Simulation summary

formula; space group; experiment; functional; remark; result
Cr2O3; R-3c; volume 9.64 Å³/atom (298 K, diffraction); r2SCAN+U; -; volume per atom 10 A^3/atom
CoSr₂O₃; P4₂/mcm, #132; -; r2SCAN meta-GGA; the magnetic order is undecided; magnetization M 0.0 Bohr magnetons per atom
ZnLuPO; R3̄m, #166; -; r2SCAN meta-GGA; -; magnetization M 0.0 Bohr magnetons per atom
Mn5FeZn2C2; P4/mmm; -; r2SCAN meta-GGA; -; volume per atom 12 A^3/atom
MnTa2O6; P42/mnm; -; r2SCAN meta-GGA; -; magnetization M 0.0 Bohr magnetons per atom
manganosite (MnO); -; formation enthalpy -90.8 kcal/mol (298 K); PBE+U; -; formation energy per atom -2.0 eV per atom
ZnSrO₂; P4/nmm, #129; -; r2SCAN meta-GGA; -; formation energy per atom -2.1 eV per atom
FeBa₂F₆; I4/mmm, #139; -; r2SCAN+U; -; formation energy per atom -3.6 eV per atom
K3MoO4F; R3m; -; HSE06 hybrid DFT; -; calculated smallest direct band-gap energy Eg,dir 6.18 eV
BiMnAsO; P4/nmm, #129; -; r2SCAN+rVV10; -; formation energy per atom -0.7 eV per atom
Mo₂BeO₄; Fd3̄m, #227; -; r2SCAN meta-GGA; -; magnetization M 0.0 Bohr magnetons per atom
Y2CBr; P63/mmc; -; r2SCAN meta-GGA; -; volume per atom 21 A^3/atom
Mo₂Ag₆O₇IF₃; P3m1, #156; -; r2SCAN meta-GGA; -; "mass density 6.29 g/cc; decomposition energy ΔEd (compound minus competing phases) -6 meV per atom; crystal binding energy relative to isolated atoms 4.10 eV per atom"
Mn₈Na₂O₉; I4̄m2, #119; -; r2SCAN meta-GGA; -; magnetization M 0.0 Bohr magnetons per atom
CuMn2O4; I41/amd; -; r2SCAN meta-GGA; -; "max. atomic moment 2.98 Bohr magnetons; volume magnetization μ0M 0.00 T; magnitude of the spin polarization at the Fermi level 0.0 %; E(lowest non-FM order) − E(FM) -8 meV per magnetic atom"
zinc-blende MnAs; -; MnAs (kaneite, P63/mmc): formation enthalpy -57.3 kJ/mol (single crystal, 298.15 K); r2SCAN meta-GGA; -; formation energy per atom -0.2 eV per atom
FeMnLaO₆; P312, #149; -; r2SCAN meta-GGA; -; "mass density 5.29 g/cc; decomposition energy ΔEd (compound minus competing phases) -38 meV per atom; crystal binding energy relative to isolated atoms 5.50 eV per atom"
K₆MoO₇SF₄; P3m1, #156; -; r2SCAN meta-GGA; -; "mass density 2.81 g/cc; decomposition energy ΔEd (compound minus competing phases) 36 meV per atom; crystal binding energy relative to isolated atoms 4.39 eV per atom"
K6AlMoO4F7; P3m1; -; r2SCAN meta-GGA; -; "mass density 2.79 g/cc; crystal binding energy relative to isolated atoms 4.61 eV per atom"
Ni2In-type CoMnSi; P6₃/mmc, #194; -; r2SCAN meta-GGA; -; magnetization M 0.0 Bohr magnetons per atom
2H-FeCuO₂; -; FeCuO2 (delafossite, rhombohedral, R-3m): saturation moment per atom 1.25 μB (powder, in a saturating field, 8 K, pulsed-field magnetization); r2SCAN+U; -; magnetization M 0.0 Bohr magnetons per atom
tetragonal HfSrO₃; I4/mcm, #140; -; r2SCAN meta-GGA; -; volume per atom 14 A^3/atom
Mn₂Bi₂O₃Se₂; I4/mmm, #139; -; r2SCAN meta-GGA; -; calculated Eg 0.0 eV
BaSr2AlO4F; I4/mcm; -; r2SCAN meta-GGA; -; magnetization M 0.0 Bohr magnetons per atom